Simulation summary

monoclinic ordered CdGeAs0.5P1.5 (C2, No. 5) by TASK => excess of the minimum direct energy gap over E_g (DFT, TASK functional) 0.00 eV
tetragonal lanthanum bismuth oxide (La9Bi5O5) (P4/n, No. 85) by r2SCAN+rVV10 => bulk modulus K 69 GPa
tetragonal ordered Hf0.5Zr0.5O2 (P-4m2, No. 115) by evGW0 from r2SCAN => evGW0 direct band gap 6.72 eV
PbZr2TiO8 (P2) by DFT-r2SCAN => crystal density 6.43 g/cm^3, energy above the convex hull of competing phases 44 meV/atom, E_coh per atom 6.37 eV/atom
orthorhombic lead indium oxide (PbIn2O5) (Cmcm, No. 63) by DFT-r2SCAN => modulus of rigidity (G) 44 GPa, Young's modulus E 119 GPa
Sr2RhTaO6 (I4/m) by G0W0 with the Bethe-Salpeter equation (from r2SCAN) => computed optical energy gap from BSE on top of G0W0 2.50 eV, energy of the lowest-lying direct excitonic state at the G₀W₀+BSE level 2.52 eV, computed exciton binding energy included in the optical gap 0.53 eV
In2SnSe (P-3m1) by r2SCAN+rVV10 => crystal density 5.88 g/cm^3, energy above the convex hull of competing phases 154 meV/atom, E_coh per atom 3.05 eV/atom, D(E_F) 0.21 per eV per atom
MgBeSe2 (Pna21), (100) surface by DFT-r2SCAN => surface energy γ 0.46 J/m^2
hexagonal intermetallic CaPd2Cu3 (P6/mmm, No. 191), (11-21) surface by DFT-r2SCAN (remark: on (11−21), with the saddle 0.83 eV below the gas) => r²SCAN barrier height E_b for dissociative chemisorption of gaseous CO2 0.00 eV
orthorhombic bismuth telluride (Bi2Te3) (Pnma, No. 62) by HSE06+D3 => computed minimum direct band gap 0.82 eV, computed fundamental gap including spin–orbit effects 0.24 eV, crystal density 8.31 g/cm^3, energy above the convex hull of competing phases 46 meV/atom; vs measured: Bi2Te3 (R-3m): smallest direct gap 0.18 eV; Bi2Te3 (tellurobismuthite, R-3m): density 7.74 g/cm³; Bi2Te3 (trigonal, R-3m): band gap 0.13 eV
cubic samarium copper antimonide (Sm3Cu3Sb4) (I-43d, No. 220), interstitial Ag atom by a hydrogen-like model (on r2SCAN's band mass) (remark: a hydrogen-like estimate; 4f levels left out) => donor level below the CBM 0.00 eV, depth of the defect's deepest level from the nearer band edge 0.00 eV
orthorhombic tantalum rhenium arsenide (TaReAs) (Pnma, No. 62) by DFT-r2SCAN => net magnetization 0.00 μB per atom
monoclinic AgZn2O(BO3) (P21/c, No. 14) by DFT-HSE06 => computed electronic band gap 2.66 eV
ScBe5 (P6/mmm) by DFT-r2SCAN => cell volume per atom 10.4 Å³ per atom
AlTaN2 (P63/mmc) by DFT-HSE06 => computed minimum direct band gap 2.20 eV, computed fundamental gap including spin–orbit effects 1.61 eV
pyrochlore Y2Mn2O7 by DFT-r2SCAN => net magnetization 0.55 μB per atom; vs measured: saturation moment per atom 0.4818 μB (powder, 5 K, magnetization versus field)